Crystal  Space group  Case  Method  Atomic volume [A^3/atom]  measured
sodium aluminium hydride  Cmcm, #63  -  DFT (PBE)  14.8  NaAlH4 (I41/a): volume = 11.92 Å³/atom (diffraction)
Sr2NdFeO5  Ima2, #46  -  r2SCAN+U  14.6  -
LaMn2Pt3  Cmmm, #65  -  DFT (r2SCAN)  18.5  -
Mg5Ni2Fe5O7  P4/mmm, #123  -  DFT (r2SCAN)  10.0  -
aluminum oxide hydroxide  R3m, #160  spin polarization neglected  DFT (PBE)  8.1  AlO(OH) (Pnma): volume = 7.38 Å³/atom (diffraction)
CsTlAl2O4  C2, #5  -  DFT (PBEsol)  16.5  -
(C3H6O)(Br2)  C2/c, #15  -  r2SCAN+D4  13.3  volume = 13.71 Å³/atom (110 K, diffraction)
Ag2BaSnSe4  I222, #23  -  DFT (r2SCAN)  28.6  volume = 27.81 Å³/atom (298 K, diffraction)